Computed values

compound  space group  method  remark  result  expt.
Ti2Ta3N6  No. 12  r2SCAN meta-GGA  -  mean atomic volume 11 Å³/atom  -
LiMg(CN2)(N3)  P2/m  r2SCAN+rVV10  -  calculated band gap 3.5 eV  -
RbCdBr3  No. 62  HSEsol  -  calculated band gap 4.0 eV  -
Er3Rh5Al2  R-3m  r2SCAN meta-GGA  4f levels left out  calculated band gap 0.0 eV  -
Cu2UO2(PO4)2  C2/m  r2SCAN meta-GGA  -  mean atomic volume 13 Å³/atom  -
ThRhSn  No. 216  r2SCAN meta-GGA  -  largest atom-resolved magnetic moment 0.17 μB; μ_0M 0.10 T; unsigned degree of spin polarisation at E_F 45 %; ferromagnetic stabilization energy relative to the lowest competing magnetic order 4 meV per magnetic atom  -
La3Re2O10  No. 12  r2SCAN meta-GGA  -  mean atomic volume 13 Å³/atom  volume 13.31 Å³/atom (diffraction)
scheelite-type LiScF4  -  TASK  -  TASK-calculated energy separation between the lowest direct gap and the fundamental gap 0.04 eV  -